Calculations on Nb3P2 in P4/mbm with PBEsol yield a volume of 15.1 Å³ per atom.
Calculations on tetragonal YRuPO in P4/nmm, tetragonal ((001) biaxial strain, ε = +1%) with SevenNet-0 (machine-learned potential) yield a volume of 15.9 Å³ per atom.
With PBEsol, we obtain for tetragonal Mg6SnAl in P4/mmm, tetragonal ((100) biaxial strain, ε = +1.5%) a volume of 21.7 Å³ per atom.
Calculations on rhombohedral CsRb3Gd4Te8 in R-3m, rhombohedral with PBEsol yield a volume of 37.2 Å³ per atom.
With SCAN+rVV10, we obtain for cubic perovskite CaVO3 a volume of 10.8 Å³ per atom.
Calculations on tetragonal ScPt2Co in P4/mmm, tetragonal with SevenNet-l3i5 (machine-learned potential) yield a volume of 15.2 Å³ per atom.
With PET-OMAD-S (machine-learned potential), we obtain for trigonal ordered Cs0.5K2.5As in P3m1, trigonal a volume of 38.1 Å³ per atom.
With rVV10, we obtain for C2Cl16Si6 in P-1 (at 1.5 GPa) a volume of 22.3 Å³ per atom.
With PBEsol, we obtain for orthorhombic InBiTe in Pnma, orthorhombic a volume of 33.2 Å³ per atom.
Calculations on orthorhombic MgCd3S2Se2 in Fmm2, orthorhombic with HSE06 yield a volume of 26.5 Å³ per atom.
With r2SCAN, we obtain for orthorhombic MgCd3S3Se in Fmmm, orthorhombic a volume of 20.4 Å³ per atom.
With SCAN, we obtain for rhombohedral AgInS2 in R-3m, rhombohedral (at 16 gigapascals) a volume of 17.2 Å³ per atom. When AgInS2 (R-3m) at ambient pressure is measured, the volume is 19.76 Å³/atom (diffraction).
Calculations on tetragonal Zr5Zn2Al in I4/mmm, tetragonal with BEEF-vdW yield a volume of 20.0 Å³ per atom.
With r2SCAN, we obtain for rhombohedral Hg4Zn3Te7 in R3m, rhombohedral (ordering with R3m symmetry, 29% of pairs unlike) a volume of 32.5 Å³ per atom.
Calculations on monoclinic CaPb3Ge2O8 in C2, monoclinic (+0.5% strain applied along the [010] axis) with HSE06 yield a volume of 15.6 Å³ per atom.
Calculations on monoclinic PdAuAg2Sn6 in P2, monoclinic (-1.6% strain applied along the [100] axis) with r2SCAN yield a volume of 23.4 Å³ per atom.
Calculations on cubic CoPt7 in Fm-3m, cubic ((001) biaxial strain, ε = +1%) with SevenNet-0 (machine-learned potential) yield a volume of 15.3 Å³ per atom.
With rev-vdW-DF2, we obtain for rhombohedral VWS3Se in R3m, rhombohedral a volume of 18.1 Å³ per atom.
Calculations on orthorhombic MnFe6Al5 in Cmmm, orthorhombic with MACE-MPA-0 (machine-learned potential) yield a volume of 11.8 Å³ per atom.
With LDA, we obtain for trigonal Hg3Cd5S7Se in P3m1, trigonal a volume of 24.8 Å³ per atom.
With PET-OMAD-S (machine-learned potential), we obtain for HfSn2PtS8 in C2/m a volume of 22.0 Å³ per atom.
With r2SCAN, we obtain for RuIr3O8 in Immm a volume of 10.7 Å³ per atom.
Calculations on W2Mo2S2Te5Se in Cm with rev-vdW-DF2 yield a volume of 23.5 Å³ per atom.
With HSE06, we obtain for KInP2S7 in C2 (at 2 GPa) a volume of 23.9 Å³ per atom. In the lab, KInP2S7 (C2) at ambient pressure shows a volume of 24.74 Å³/atom (diffraction).
With HSE06, we obtain for Al7N2P2As3 in Cm a volume of 17.8 Å³ per atom.
With vdW-DF2, we obtain for monoclinic Zn4SSeTe2 in C2/m, monoclinic a volume of 24.2 Å³ per atom.
With r²SCAN+D3(BJ), we obtain for C18Br6 in Fdd2 (at 4.5 GPa) a volume of 15.8 Å³ per atom. When C18Br6 (Fdd2) at ambient pressure is measured, the volume is 19.28 Å³/atom (150 K, diffraction).
Calculations on tetragonal FeCo5Cd2 in I4/mmm, tetragonal with BEEF-vdW yield a volume of 13.6 Å³ per atom.
With HSE06, we obtain for monoclinic Sc4AsSe4 in C2/m, monoclinic a volume of 22.3 Å³ per atom.
Calculations on rhombohedral RbUF6 in R-3, rhombohedral with PBEsol yield a volume of 17.5 Å³ per atom.
Calculations on CsCl-type LaBi with PBEsol yield a volume of 31.6 Å³ per atom.
With SevenNet-0 (machine-learned potential), we obtain for tetragonal PtAgCu6 in P4/mmm, tetragonal a volume of 13.1 Å³ per atom.